DFT results

When Be2ZnSe3 in Cc is calculated with G₀W₀@HSE06, the minimum direct energy gap E_g from HSE06-based G₀W₀ is 4.69 eV and the excess of the smallest direct quasiparticle bandgap over the fundamental one in one-shot GW from HSE06 is 0.29 eV.

We ran r2SCAN on ZnTi3N in Pm-3m and found that its K_0 is 174 GPa.

We ran diffusion Monte Carlo on cohesion (with LDA's fixed nodes, against r2SCAN+rVV10) on beta-Si3N4 in P6_3/m and found that its change in cohesive energy on going from DFT to diffusion QMC is -0.06 eV atom⁻¹.

We ran r2SCAN on GaPdLu in P-62m and found that its mass per unit volume is 10.44 g/cm3, its formation energy ΔE_cp relative to the most competing phases is 15 meV atom⁻¹, its energy of cohesion is 4.66 eV atom⁻¹ and its electronic density of states at the Fermi level N(E_F) is 0.68 per eV per atom.

We ran PBEsol+DMFT at 600 K with a fixed double counting, paramagnetic on AlNi4Ge3 in R3 (double counting: fixed, bands: pbesol, kelvin: 600) and found that its charge gap of the paramagnetic DMFT solution is 0.0 eV, its DMFT mass enhancement is 1.20, its Sommerfeld constant per formula unit calculated within DMFT is 10.7 mJ/(mol K²), its largest PM-state long-lived site magnetic moment along one axis calculated with DMFT is 0.05 μB and its largest unscreened (instantaneous) local moment along one axis within DMFT is 0.97 μB.

We ran r2SCAN on Y2V2O7 in Fd-3m and found that its largest atom-resolved magnetic moment is 0.84 μB, its saturation magnetic polarisation J_s is 0.19 T, its magnitude of the spin polarization at the Fermi level is 100 % and its magnetic energy difference ΔE = E_other − E_FM (lowest-energy other order) is 9 meV per magnetic atom.

When the (102) surface of LaCrO4 in P21/c is calculated with r2SCAN, the γ_surf is 0.65 J/m2.

When Sr2CaO3 in Fddd is calculated with r2SCAN, the K_0 is 99 GPa.

Experimentally, CaSO4 (P6222) has a formation enthalpy of -1425.2 kJ/mol (α, 298 K, soluble form). When gamma-CaSO4 in P6_222 is calculated with r2SCAN, the formation energy is -2.38 eV atom⁻¹.

We ran HSE06 on BaRb2Cl6 in P-1 and found that its computed E_g (direct) is 3.90 eV.

We ran diffusion Monte Carlo on cohesion (with LDA's fixed nodes) on As2TeSe2 in P2_1/c and found that its atomisation energy per atom calculated with diffusion QMC is 2.724 eV atom⁻¹.

We ran r2SCAN on RhB in P6_3/mmc and found that its formation energy is -0.43 eV atom⁻¹.

We ran r2SCAN on Sn2Sc in I4_1/amd and found that its magnetic moment per atom is 0.00 μ_B/atom.

We ran HSE06 on FeLiGeO4 in Imma and found that its computed E_g (direct) is 3.50 eV, its mass per unit volume is 4.67 g/cm3 and its formation energy ΔE_cp relative to the most competing phases is 23 meV atom⁻¹.

When Pd3SrP2(31-2) in C2/m is calculated with r2SCAN, the WF is 3.75 eV.

We ran HSE06 on InNiO3 in Pnma and found that its computed E_g (direct) is 2.11 eV, its mass per unit volume is 7.33 g/cm3 and its formation energy ΔE_cp relative to the most competing phases is 144 meV atom⁻¹.

We ran r2SCAN on Ni4ZrHfB4 in P4/mmm (nonmagnetic calculation) and found that its formation energy is -0.67 eV atom⁻¹.

When Y5Ru2O12 in C2/m is calculated with r2SCAN, the mean atomic volume is 13.1 Å3/atom.

We ran r2SCAN on MoTiB in Cmcm and found that its G-modulus is 131 GPa and its Young modulus is 331 GPa.

In experiments on Co2Te3O8 (C2/c), the formation enthalpy is -1514 kJ/mol, or -1.207 eV/atom (powder, 298.15 K, acid-solution calorimetry in 5 N HCl). When Co2Te3O8 in C2/c is calculated with HSE06, the formation energy is -1.18 eV atom⁻¹.

When Ni3Ca2O8 in C2/m is calculated with r2SCAN+rVV10, the K_0 is 151 GPa.

We ran r2SCAN on Co5Fe11 in P4/mmm and found that its G-modulus is 110 GPa and its Young modulus is 278 GPa.

When Cd4ZnSe5 in Cmc21 is calculated with HSE06+D3, the formation energy is -0.71 eV atom⁻¹.

When KGe2N3 in Cmc2_1 is calculated with HSE06, the computed band gap E_g is 3.25 eV.

We ran r2SCAN+rVV10 on the (110) surface of chalcopyrite LiInSe2 in I-42d and found that its ionisation energy is 6.22 eV.

When MnScGe in P-62m is calculated with r2SCAN, by a search for non-collinear orders, the net magnetic moment (non-collinear calculation) is 0.00 μB per formula unit.

We ran r2SCAN+DMFT at 600 K on ZnTi2N in P6_3/mmc (double counting: following, bands: r2scan, kelvin: 600) and found that its relative DMFT spectral weight of the magnetic ions at the poorer gap edge (taken as 0 for no gap or a gap set by a wide band) is 0.00 %.

When La4CoO8 in Cmmm is calculated with r2SCAN+U (remark: the magnetic order is undecided), the magnetic moment per atom is 0.08 μ_B/atom.

When InGaAsP in R3m is calculated with r2SCAN+rVV10, the mass per unit volume is 5.03 g/cm3, the formation energy ΔE_cp relative to the most competing phases is 88 meV atom⁻¹ and the energy of cohesion is 3.42 eV atom⁻¹.

In the lab, ScVO4 (I41/amd) shows a density of 3600 kg/m³. When zircon-type ScVO4 in I41/amd is calculated with r2SCAN, the mass per unit volume is 3.78 g/cm3, the formation energy ΔE_cp relative to the most competing phases is -55 meV atom⁻¹ and the energy of cohesion is 6.48 eV atom⁻¹.

When NiAs-type MnSb is calculated with PBEsol, the PBEsol saturation magnetization μ_0M_s is 0.91 T.

We ran G₀W₀@HSE06 with spin-orbit coupling on PdK2As2 in Cmcm and found that its E_inv (G0W0, negative for inverted bands) is 1.59 eV and its energy margin of the topological classification (G0W0) is 1.59 eV.